Calculated properties

compound; symmetry; theory; result; expt.
Ru3Co5P4; Pm, #6; DFT-r2SCAN; magnetic moment 0.5 μB/atom; -
CsBF4; P4/nbm; DFT-HSE06; volume 19 Å³/atom; CsBF4 (Pnma): volume = 18.12 Å³/atom (diffraction)